Calculated properties

| crystal | space group | system | experiment | theory | remark | result |
|---|---|---|---|---|---|---|
| Ga2Ag2Ce | I4/mmm | in the unit cell of CeIr2Ga2 | - | DFT-PBEsol | - | magnetic moment 0.07 μB per atom |
| TiZrPtS6 | - | sheet, both in-plane lattice constants changed by +1.5% | - | DFT-r2SCAN | - | mean distance to the nearest neighbour 2.440 Å; height between the outermost atoms 2.793 Å; shortest distance from S to its first shell of neighbours 2.421 Å; longest distance from S to its first shell of neighbours 2.574 Å |
| Pt2PdNiSi4 | Pm | -1% biaxial strain in the (100) plane | - | DFT-PBEsol | - | calculated band gap 0.00 eV |
| NiFe2 | P-3m1 | (0001) plane strained biaxially by +2% | - | DFT-PBE | - | volume 11.8 Å³ per atom |
| InSbS3 | - | sheet, in the unit cell of InSbSe3 | - | DFT-PBE | doubtful | electron affinity 5.28 eV |
| MoWP2Br2 | P-6m2 | - | - | rev-vdW-DF2 | - | volume 18.7 Å³ per atom |
| karrooite (MgTi2O5) | Cmcm | -1% biaxial strain in the (100) plane | - | PET-OMAD-S (machine-learned potential) | - | energy relative to the unstrained cell 1.910 meV/atom; mean in-plane stress, positive in tension -2.760 GPa |
| Ni6Ca2P5 | I4/mmm | at 2 gigapascals | - | DFT-r2SCAN | - | density of states within about 0.4 eV of the Fermi level 0.527 states/eV per atom |
| HfS2 | - | sheet, +0.75% in-plane uniaxial strain perpendicular to the shortest lattice vector | - | DFT-HSE06 | - | electron affinity 4.89 eV |
| CuLa4LiO8 | Cmmm | under uniaxial strain of +2.4% in the [100] direction | - | DFT (LDA) | - | longest distance from Cu to its first shell of neighbours 1.802 Å; mean transverse strain -0.676 % |
| C40 WSi2 | - | (0001) biaxial strain, ε_∥ = +2.4%, ε_⊥ = 0 | WSi2 (I4/mmm): highest zone-centre phonon 450 cm⁻¹ (film, Raman scattering) | SevenNet-l3i5 (machine-learned potential) | without LO-TO splitting | highest zone-center phonon 337 cm⁻¹ |
| PdTaGe | P4/nmm | - | - | DFT-PBE | - | density of states within about 0.2 eV of the Fermi level 0.669 states/eV per atom |